Formula & Symmetry & System & Method & Remark & Result & expt. \\
\hline
Pb$_{2}$MnB$_{2}$O$_{6}$ & P2$_{1}$/c & - & DFT-r2SCAN & - & highest spin moment of any atom 4.520 μB & - \\
Ti$_{2}$Ag & I4/mmm & +1.5% uniaxial strain along [110] & PET-OMat-S (machine-learned potential) & - & volume 17.4 Å³/atom & - \\
W3Al & Pm-3n & - & DFT-PBE & doubtful: it includes the strain energy of another functional's geometry & formation energy -0.06 eV atom⁻¹ & - \\
Ge2SiC & Cm & - & WC & doubtful: it includes the strain energy of another functional's geometry & formation energy 0.45 eV atom⁻¹ & - \\
MnPt2Pd9 & P-3m1 & - & DFT-r2SCAN & doubtful & net spin moment 0.68 μB per atom & - \\
In$_{2}$PSb & P-4m2 & - & vdW-DF-cx & - & minimum optical phonon frequency ω$_{min}$ at the Γ point (imaginary modes negative) 43.45 cm-1 & - \\
alpha-quartz silicon(IV) oxide & - & -0.8% biaxial strain in the (0001) plane & rigid-ion Morse (force field) & - & volume 12.5 Å³/atom & unstrained SiO2 (P3121): volume 12.56 Å³/atom (diffraction) \\
Zr2FeBiTe2 & P-4m2 & - & DFT-r2SCAN & - & net spin moment 0.29 μB per atom & - \\
MoVS$_{4}$ & P-3m1 & -1% uniaxial strain along [1-100] & DFT-PBE & - & DOS near E$_{F}$ (about ±0.4 eV) 0.299 states/eV per atom; spin polarisation in the vicinity of the Fermi level -14.68 %; highest spin moment of any atom 0.594 μB & - \\
RuNiGeSi & Pm & -1% biaxial strain in the (001) plane & DFT-PBE & - & E(ε) − E(0) 2.701 meV atom⁻¹; ⟨σ$_{∥}$⟩ (tension positive) -3.117 GPa & - \\
Cs$_{2}$NaF$_{3}$ & P-3m1 & - & PET-MAD-S 1.6 (machine-learned potential) & without LO-TO splitting & top zone-centre optical mode 288 cm-1 & - \\
Ge$_{2}$SSe & Pmn2$_{1}$ & -0.8% biaxial strain in the (010) plane & rev-vdW-DF2 & - & cell parameter a 3.759 angstrom; length of lattice vector b 10.85 angstrom; c 4.318 angstrom; mass density 4.835 g cm⁻³; ⟨d$_{NN}$⟩ 2.510 angstrom; d$_{min}$(S–first shell) 2.445 angstrom & - \\